First-principles data

delafossite CuInO2 in R-3m, uniaxially strained by -1% along [0001] | PET-OMat-S+D3(BJ) (machine-learned potential) | volume per atom: 13.9 Å³ per atom; vs experiment: unstrained CuInO2 (R-3m): volume = 13.60 Å³/atom (diffraction)
HgI in P63mc | r2SCAN+D3(BJ) | ΔE (vs. I4/mmm phase): 321.3 meV per atom
hexagonal diamond Sn | optB88-vdW (remark: doubtful) | density of electronic states g(E) within roughly 0.2 eV on either side of the Fermi level: 0.053 states/eV per atom
Hf3SnO8 in P-43m | DFT-PBEsol | density: 9.965 g/cm³ | average nearest-neighbour interatomic distance: 2.054 angstrom | unit cell dimension a: 5.070 angstrom | mean bond length between the Sn site and its 4 nearest neighbours: 1.979 angstrom